DFT results

Crystal	Space group	System	Method	Remark	Result	experiment
Zr<sub>3</sub>HfO<sub>8</sub>	P-4m2	(110) biaxial strain, ε<sub>∥</sub> = +3%, ε<sub>⊥</sub> = 0	SevenNet-0 (machine-learned potential)	-	energy relative to the unstrained cell 21.98 meV/atom; mean in-plane stress, positive in tension 9.360 GPa	-
TiSi<sub>3</sub>O<sub>8</sub>	C2/m	in the GeSi<sub>3</sub>O<sub>8</sub> lattice	DFT (r2SCAN)	-	hole mass (harmonic mean over directions) 1.418 m_e	-
Ba2ScTaO6	P4/mmm	-1.2% biaxial strain in the (001) plane	DFT (PBE)	without LO-TO splitting	top optical phonon 707 cm-1	-
WN	F-43m	-	DFT (PBEsol)	-	volume 12.3 Å³/atom	WN (P-6m2): volume 10.23 Å³/atom (diffraction)
NdNi8SiP4	Pmmn, no. 59	-	DFT (PBE)	-	energy of formation -0.67 eV/atom	-
B3 BeTe	-	-	DFT (PBE)	-	calculated smallest direct gap 3.628 eV	smallest direct gap 4.1 eV (298 K)
L12 NbRu<sub>3</sub>	-	-	MACE-MPA-0 (machine-learned potential)	-	lowest optical phonon at the zone centre (negative if imaginary) 65.49 cm⁻¹	-
NbSn<sub>2</sub>S<sub>6</sub>	P-3m1	-	rev-vdW-DF2	-	volume 21.6 Å³/atom	-